rhombohedral AlSc3N4 (R-3m), Ti_Sc (site 1 of 2), on 1 of 12 sublattice sites
functional: PET-MAD-S 1.6+D3(BJ) (machine-learned potential)
substitution energy: 0.5 eV

orthorhombic VTaB4 (Immm)
functional: DFT-PBE
density of states within about 0.4 eV of the Fermi level: 0.388 states/eV per atom
shear modulus (Hill average): 222.9 GPa
Young's modulus (Hill average): 532.8 GPa
highest zone-centre vibration of the computed cell: 865.9 cm⁻¹
Drude plasma energy (mean over directions): 5.934 eV
resistivity times mean free path, ρλ (mean over directions): 7.702 10⁻¹⁶ Ω m²

triclinic Ge2TiSiN4O2 (P1), C_N (site 2 of 4), 12.5% C doping
functional: DFT-PBEsol
lattice constant a: 5.217 Å
lattice constant b: 5.531 Å
lattice constant c: 5.533 Å
mean distance from the doped site to its 3 nearest neighbours: 1.911 Å
change in volume per atom: 1.510 %

orthorhombic Ga2In2Te3Se (Fmm2)
functional: DFT-PBEsol
mean distance from Te to its 2 nearest neighbours: 2.654 Å

delta-zinc chloride(010) surface, 15.6 Å thick film
functional: HSE06@PBE
computed band gap: 5.1 eV

scheelite zirconium germanate(001) surface, 5.3 Å thick film
functional: HSE06@PBE
computed band gap: 5.5 eV

Al8Se7S (P3m1), Cl substituting for Se (site 4 of 7), 1 in 28
functional: MACE-MPA-0+D3(BJ) (machine-learned potential)
substitution energy: -0.1 eV

ZrTiSe4 (P2/m)
functional: MACE-MPA-0 (machine-learned potential)
remark: doubtful: it includes the strain energy of another functional's geometry
formation energy: -1.2 eV/atom

Mn2VPO7 (Cm)
functional: WC
magnetic moment: 0.9 μB/atom

tetragonal Al2GaInN4 (P-42m), neutral v_In, periodic cell with 64 atoms
functional: DFT-PBEsol
computed widest gap near the Fermi level: 1.111 eV
computed gap between filled and empty levels: 0.519 eV

zinc-blende indium phosphide(110) surface (F-43m), 16.6 Å thick film
functional: DFT (LDA)
ionization potential: 5.3 eV
experimental value: ionisation energy = 5.85 eV ((110) face, photoemission)

alpha-RbC2N3(100) surface, 8.6 Å thick film
functional: HSE06@PBE
electron affinity: 1.4 eV

GeSb2SeTe3 (R3m), sheet, 1 layer
functional: rev-vdW-DF2
formation energy: -0.1 eV/atom

Si3H (P-3m1), sheet, 2 layers
functional: LAK
electron affinity: 3.4 eV

monoclinic InSe (C2/m), sheet, 1 layer
functional: r2SCAN+D3(BJ)
cleavage energy: 0.4 J/m2

rhombohedral GeCr2SiTe6 (R3), ultrathin sheet, 4-layer-thick film
functional: MACE-MPA-0+D3(BJ) (machine-learned potential)
cleavage energy: 0.5 J/m2

orthorhombic Ni3PtSi4 (Pmc21)
functional: revPBE
density of states within about 0.4 eV of the Fermi level: 0.276 states/eV per atom

rhombohedral AlIn4As5 (R3m), Cd_In (site 2 of 4), 8.33% Cd doping
functional: DFT-PBE
lattice constant a: 4.307 Å
lattice constant c: 52.72 Å
mean distance from the doped site to its 4 nearest neighbours: 2.646 Å
change in volume per atom: -0.381 %

alpha-germanium selenide, ultrathin sheet, 2-layer-thick film
functional: HSE06@PBE
computed band gap: 1.5 eV
experimental value: GeSe (Pnma): band gap = 1.26 eV (nanostructure, 4 layers, diffuse reflectance)

orthorhombic SnZnMgO4 (Pmc21)
functional: HSE03
remark: doubtful: it includes the strain energy of another functional's geometry
energy of mixing from Mg2SnO4 and Zn2SnO4 in the Pbam structure: 8.157 meV/atom

tetragonal Al2AsPO8 (I-4), neutral O_i, periodic cell with 24 atoms
functional: DFT-PBEsol
largest shift of a host atom: 1.257 Å

phenacite-type germanium nitride(0001) surface, 6.2 Å thick film
functional: DFT-PBEsol
ionization potential: 6.3 eV

monoclinic Ga2In3P3Sb2 (Cm), neutral Ga_In (next to 4 Sb), periodic cell with 30 atoms
functional: HSE06@PBE
remark: doubtful: the step to a band edge, which was taken from another method's bands, may not hold here
computed gap between filled and empty levels: 0.000 eV

GeSi3 (P3m1)
functional: SevenNet-0 (machine-learned potential)
volume: 21 Å³/atom